Calculated properties

| Crystal | Symmetry | System | Method | Remark | Result | measured |
|---|---|---|---|---|---|---|
| Ge3C | P-4m2 | +2.4% biaxial strain in the (110) plane | DFT (PBEsol) | - | cell length a 3.629 Å; cell parameter along the c axis 10.54 Å; mass per unit volume 5.505 g/cm3; average distance from each atom to its closest neighbor 2.211 Å; shortest Ge–neighbor distance in the first coordination shell 2.097 Å; d_max from Ge to its first coordination shell 2.403 Å | - |
| monoclinic Ni4B3 | - | - | DFT-LDA | - | cell length a 6.261 Å; unit cell dimension b 4.789 Å; cell parameter along the c axis 7.710 Å; mass per unit volume 7.846 g/cm3; average distance from each atom to its closest neighbor 1.954 Å; angle β between the conventional lattice vectors a and c 101.9 ° | a = 6.428, b = 4.88, c = 7.819 Å (crystal structure refinement, on the paper's own axes), density 7.43 g/cm³ (monoclinic, theoretical density from lattice) |
| SmFe2Sb2 | I4/mmm | - | DFT (PBE) | - | cell length a 4.014 Å; cell parameter along the c axis 13.49 Å; mass per unit volume 7.729 g/cm3; average distance from each atom to its closest neighbor 2.755 Å | - |
| LiFe6SnGe3 | #160 | (0001) in-plane biaxial strain of -0.8% | DFT (PBEsol) | - | cell length a 5.013 Å; cell parameter along the c axis 19.55 Å; mass per unit volume 7.946 g/cm3; average distance from each atom to its closest neighbor 2.439 Å; shortest Fe–neighbor distance in the first coordination shell 2.420 Å; d_max from Fe to its first coordination shell 3.097 Å | - |
| HfTa3Si4 | #25 | under 2.5 GPa pressure | DFT (PBE) | doubtful | cell length a 3.295 Å; unit cell dimension b 8.063 Å; cell parameter along the c axis 4.908 Å; average distance from each atom to its closest neighbor 2.669 Å; shortest Hf–neighbor distance in the first coordination shell 2.722 Å; d_max from Hf to its first coordination shell 2.968 Å | - |
| rhombohedral CrCl3 | R-3 | - | r2SCAN+rVV10 | - | cell length a 5.960 Å; cell parameter along the c axis 17.24 Å; mass per unit volume 2.976 g/cm3; average distance from each atom to its closest neighbor 2.345 Å; shortest Cl–neighbor distance in the first coordination shell 2.345 Å; d_max from Cl to its first coordination shell 2.347 Å | a = 6 Å (FeCl3 type); CrCl3 (hexagonal): density 2.87 g/cm³ (298 K) |
| ScNbO4 | #31 | -2% axial strain in the [001] direction | DFT (PBEsol) | - | cell length a 3.384 Å; unit cell dimension b 7.650 Å; cell parameter along the c axis 5.200 Å; mass per unit volume 4.980 g/cm3; average distance from each atom to its closest neighbor 1.958 Å; shortest O–neighbor distance in the first coordination shell 1.840 Å | - |
| Sr3Sn2O7 | #63 | - | r2SCAN meta-GGA | - | cell length a 20.59 Å; unit cell dimension b 5.808 Å; cell parameter along the c axis 5.731 Å; mass per unit volume 5.935 g/cm3; average distance from each atom to its closest neighbor 2.157 Å | a = 20.688, b = 5.736, c = 5.71 Å (diffraction, on the paper's own axes) |